DFT results

Compound & Symmetry & Case & Theory & Result & experiment \\
\hline
rock salt CsF & Fm-3m, #225 & - & r²SCAN & calculated density 4.603 g cm⁻³; mean distance to the closest neighbouring atom 3.015 Å; a 6.029 Å; mean distance d$_{avg}$ of the 6 nearest atoms from the F site 3.015 Å & density 4.64 g/cm³ (single crystal), a = 6.02 Å (NaCl structure, 293 K) \\
NbSTe & P-6m2, #187 & P-6m2 configuration, 5% heteroatomic pairs & PBE+D3(BJ) & calculated density 6.423 g cm⁻³; mean distance to the closest neighbouring atom 2.597 Å; a 3.447 Å; unit-cell edge length c 25.38 Å & - \\
ZrSi$_5$C$_3$Ge$_3$ & P3m1, #156 & - & GGA-PBEsol & calculated density 4.595 g cm⁻³; mean distance to the closest neighbouring atom 2.179 Å; a 3.055 Å; unit-cell edge length c 21.71 Å; mean distance d$_{avg}$ of the 10 nearest atoms from the Zr site 2.956 Å & - \\
TaNbVN$_3$ & P-6m2, #187 & P-6m2 configuration, 0% heteroatomic pairs & r²SCAN & calculated density 10.02 g cm⁻³; mean distance to the closest neighbouring atom 2.168 Å; a 2.890 Å; unit-cell edge length c 16.82 Å & - \\
SnCuO$_2$ & P4mm, #99 & - & r2SCAN+D3(BJ) & calculated density 5.640 g cm⁻³; mean distance to the closest neighbouring atom 2.005 Å; a 3.793 Å; unit-cell edge length c 4.385 Å; mean distance d$_{avg}$ of the 4 nearest atoms from the Cu site 1.930 Å & - \\
Pb$_2$SSe & R-3m, #166 & - & GGA-PBE & calculated density 7.640 g cm⁻³; mean distance to the closest neighbouring atom 3.037 Å; a 4.322 Å; unit-cell edge length c 21.18 Å; mean distance d$_{avg}$ of the 6 nearest atoms from the Pb site 3.057 Å & - \\
Na$_6$AsPO$_8$ & P23, #195 & - & GGA-PBEsol & calculated density 2.863 g cm⁻³; mean distance to the closest neighbouring atom 1.889 Å; a 5.997 Å; mean distance d$_{avg}$ of the 4 nearest atoms from the Na site 2.327 Å & - \\
antifluorite Na2S & Fm-3m & -0.8% biaxial strain in the (001) plane & GGA-PBE & calculated density 1.856 g cm⁻³; mean distance to the closest neighbouring atom 2.830 Å; shortest center-to-vertex distance in the Na coordination polyhedron 2.830 Å; distance from sodium to the furthest atom in its first coordination sphere 2.830 Å; ε$_{zz}$ (z normal to the (001) plane) 0.470 % & unstrained Na2S (cubic, Fm-3m): density 1.856 g/cm³ (287 K) \\
Zn$_2$SeTe & Pmc2$_1$, #26 & Pm configuration, 67% heteroatomic pairs & GGA-PBEsol & calculated density 5.588 g cm⁻³; mean distance to the closest neighbouring atom 2.491 Å & - \\
hcp Ir & - & - & GGA-PBE & calculated density 21.88 g cm⁻³; mean distance to the closest neighbouring atom 2.735 Å; a 2.750 Å; unit-cell edge length c 4.455 Å; minimum pair distance r$_{min}$ around Ir sites 2.735 Å & Ir (ccp, Fm-3m): density 22.65 g/cm³ (293 K) \\
NiCoPd & P3m1, #156 & - & GGA-PBE & calculated density 9.846 g cm⁻³; mean distance to the closest neighbouring atom 2.508 Å; a 2.632 Å; unit-cell edge length c 6.299 Å; mean distance d$_{avg}$ of the 12 nearest atoms from the Ni site 2.596 Å & - \\
Mg$_4$SSe$_2$Te & Amm2, #38 & - & DFT-LDA & calculated density 3.297 g cm⁻³; mean distance to the closest neighbouring atom 2.516 Å; a 4.193 Å; b-axis length 8.406 Å; unit-cell edge length c 11.86 Å; mean distance d$_{avg}$ of the 4 nearest atoms from the Mg site 2.574 Å & - \\
TaTiSi$_2$ & Pmc2$_1$, #26 & - & GGA-PBEsol & calculated density 8.035 g cm⁻³; mean distance to the closest neighbouring atom 2.475 Å; a 3.687 Å; b-axis length 4.975 Å; unit-cell edge length c 6.422 Å; mean distance d$_{avg}$ of the 7 nearest atoms from the Ta site 2.619 Å & - \\
WCr$_2$B$_3$ & Cmcm, #63 & - & GGA-PBEsol & calculated density 9.907 g cm⁻³; mean distance to the closest neighbouring atom 1.985 Å; a 3.016 Å; b-axis length 8.029 Å; unit-cell edge length c 8.868 Å & - \\
ScAlO$_3$ & R32, #155 & R32 configuration, 88% heteroatomic pairs & GGA-PBEsol & calculated density 3.967 g cm⁻³; mean distance to the closest neighbouring atom 1.935 Å; a 5.058 Å; unit-cell edge length c 27.19 Å & ScAlO3 (perovskite, Pnma): density 4.28 g/cm³ \\
AgAlOSe & R3m, #160 & - & GGA-PBE & calculated density 4.899 g cm⁻³; mean distance to the closest neighbouring atom 2.331 Å; a 2.972 Å; average first-shell bond length around the Ag site 2.972 Å & - \\
cubic perovskite CsCaCl$_3$ & - & biaxial ε$_∥$ = -3%, (110) plane & GGA-PBE & calculated density 2.951 g cm⁻³; mean distance to the closest neighbouring atom 2.900 Å; shortest center-to-vertex distance in the Ca coordination polyhedron 2.650 Å; distance from calcium to the furthest atom in its first coordination sphere 2.725 Å; ε$_{zz}$ (z normal to the (110) plane) 2.368 % & unstrained CsCaCl3 (Pm-3m): density 2.9 g/cm³ \\
Pb2HfSnO6 & R3m & - & GGA-PBE & calculated density 9.292 g cm⁻³; mean distance to the closest neighbouring atom 2.135 Å; a 5.858 Å; unit-cell edge length c 14.57 Å; mean distance d$_{avg}$ of the 6 nearest atoms from the Hf site 2.092 Å & - \\
Sr$_2$NbTiO$_6$ & P4/mmm, #123 & - & GGA-PBEsol & calculated density 5.502 g cm⁻³; mean distance to the closest neighbouring atom 2.124 Å; a 3.963 Å; unit-cell edge length c 7.916 Å; mean distance d$_{avg}$ of the 6 nearest atoms from the Nb site 1.985 Å & - \\
Sr2HfTiO6 & I4/m & - & GGA-PBEsol & calculated density 6.551 g cm⁻³; mean distance to the closest neighbouring atom 2.098 Å; a 5.601 Å; unit-cell edge length c 8.042 Å; mean distance d$_{avg}$ of the 6 nearest atoms from the Hf site 2.058 Å & - \\
PtNi2PdGe2Si2 & Pm & - & GGA-PBEsol & calculated density 9.240 g cm⁻³; mean distance to the closest neighbouring atom 2.346 Å; a 5.418 Å; b-axis length 3.480 Å; unit-cell edge length c 5.913 Å; conventional-cell β 90.12 degrees & - \\
CuPt-ordered Ga2AsSb & R3m & - & GGA-PBE & calculated density 5.184 g cm⁻³; mean distance to the closest neighbouring atom 2.544 Å; a 4.238 Å; unit-cell edge length c 20.77 Å; mean distance d$_{avg}$ of the 4 nearest atoms from the Ga site 2.597 Å & - \\
HfTi$_3$S$_8$ & I-42m, #121 & - & GGA-PBE & calculated density 4.162 g cm⁻³; mean distance to the closest neighbouring atom 2.383 Å; a 6.026 Å; unit-cell edge length c 12.71 Å; average first-shell bond length around the Ti site 2.614 Å & - \\
NaAuTe & P6$_3$/mmc, #194 & - & GGA-PBEsol & calculated density 7.361 g cm⁻³; mean distance to the closest neighbouring atom 2.924 Å; a 4.649 Å; unit-cell edge length c 8.378 Å; mean distance d$_{avg}$ of the 6 nearest atoms from the Na site 3.405 Å & a = 4.567, c = 8.483 Å (diffraction) \\
wurtzite HgTe & P6$_3$mc, #186 & - & GGA-PBEsol & calculated density 7.886 g cm⁻³; mean distance to the closest neighbouring atom 2.819 Å; a 4.599 Å; unit-cell edge length c 7.546 Å; mean distance d$_{avg}$ of the 4 nearest atoms from the Hg site 2.821 Å & HgTe (F-43m): density 8.081 g/cm³ (single crystal, 290 K) \\
SiC & P-6m2 & - & GGA-PBE & calculated density 3.643 g cm⁻³; mean distance to the closest neighbouring atom 2.095 Å; a 2.866 Å; unit-cell edge length c 2.569 Å; minimum pair distance r$_{min}$ around Si sites 2.095 Å & SiC (phase not stated): density 3.16 g/cm³ (ceramic, 293 K, sintered) \\
RbNbN2 & R-3m & - & r²SCAN & calculated density 5.860 g cm⁻³; mean distance to the closest neighbouring atom 2.324 Å; a 3.187 Å; unit-cell edge length c 19.94 Å; mean distance d$_{avg}$ of the 6 nearest atoms from the Rb site 2.910 Å & - \\
β-Pb$_3$P$_2$O$_8$ & R-3m, #166 & - & GGA-PBEsol & calculated density 7.768 g cm⁻³; mean distance to the closest neighbouring atom 1.755 Å; a 5.458 Å; unit-cell edge length c 20.17 Å; average first-shell bond length around the Pb site 2.717 Å & Pb3P2O8 (low-temperature monoclinic, C2/c): density 7.43 g/cm³ (single crystal, X-ray density) \\
V$_2$GaO$_4$ & Fd-3m, #227 & - & DFT-LDA & calculated density 5.789 g cm⁻³; mean distance to the closest neighbouring atom 1.869 Å; a 8.147 Å; mean distance d$_{avg}$ of the 4 nearest atoms from the Ga site 1.813 Å & - \\
TiFePt$_3$Ni$_3$ & P-4m2, #115 & - & GGA-PBE & calculated density 13.42 g cm⁻³; mean distance to the closest neighbouring atom 2.615 Å; a 3.774 Å; unit-cell edge length c 7.515 Å; mean distance d$_{avg}$ of the 12 nearest atoms from the Ti site 2.709 Å & - \\
SnO2 & P63mc & - & PBE+D3(BJ) & calculated density 6.285 g cm⁻³; mean distance to the closest neighbouring atom 2.117 Å; a 3.232 Å; unit-cell edge length c 8.804 Å; mean distance d$_{avg}$ of the 3 nearest atoms from the O site 2.118 Å & SnO2 (P42/mnm): density 7 g/cm³ (288 to 298 K) \\
ZrHfS$_4$ & P-4m2, #115 & - & GGA-PBEsol & calculated density 5.539 g cm⁻³; mean distance to the closest neighbouring atom 2.526 Å; a 4.350 Å; unit-cell edge length c 6.304 Å; mean distance d$_{avg}$ of the 2 nearest atoms from the S site 2.526 Å & - \\